ZrSnO4 (space group Cmmm)
functional: HISS
average volume per atom: 12.2 Å^3/atom

Ti₂Hg (space group #139)
functional: rVV10
average volume per atom: 18.7 Å^3/atom

Cs2TiF6 (space group P-3m1)
functional: revPBE0+SOC
average volume per atom: 21.1 Å^3/atom
expt.: volume = 18.59 Å³/atom (295 K, diffraction)

RbLi₂As (space group #225)
functional: r2SCANh
average volume per atom: 21.6 Å^3/atom

CaZnGa₂Al (space group #119), +3% biaxial strain in the (001) plane
functional: BEEF-vdW
average volume per atom: 20.9 Å^3/atom

NbV₃Pt₆Zn₂ (space group #107)
functional: SevenNet-0 (machine-learned potential)
average volume per atom: 15.1 Å^3/atom

VNb2 (space group I4/mmm)
functional: optB88-vdW
average volume per atom: 16.6 Å^3/atom

Mg₃Zn₂SeTe₄ (space group #160)
functional: DFT-r2SCAN
average volume per atom: 30.3 Å^3/atom

AlBAs₂ (space group #115), -1% biaxial strain in the (100) plane
functional: DFT-PBEsol
average volume per atom: 17.7 Å^3/atom

Ga₂Al₂N₃Sb (space group #35)
functional: DFT-r2SCAN
average volume per atom: 14.6 Å^3/atom

Ru4NiPdAl4 (space group Amm2), -0.5% uniaxial strain along [001]
functional: DFT-r2SCAN
average volume per atom: 13.3 Å^3/atom

wurtzite aluminum nitride (space group #186), -2.4% biaxial strain in the (10-10) plane
functional: DFT-r2SCAN
average volume per atom: 10.0 Å^3/atom
expt.: unstrained AlN (P63mc): volume = 10.43 Å³/atom (diffraction)

RbNa₂BiBr₆ (space group #146)
functional: PET-MAD-S 1.6 (machine-learned potential)
average volume per atom: 34.6 Å^3/atom

ZrSn₂S₅Se (space group #8)
functional: SCAN+rVV10
average volume per atom: 23.8 Å^3/atom

BaSrGaGe (space group #38)
functional: HSE12s
average volume per atom: 32.8 Å^3/atom

L12 TaCo₃, +1.6% biaxial strain in the (111) plane
functional: PET-MAD-S 1.6 (machine-learned potential)
average volume per atom: 12.0 Å^3/atom
expt.: unstrained TaCo3 (Pm-3m): volume = 12.36 Å³/atom (diffraction)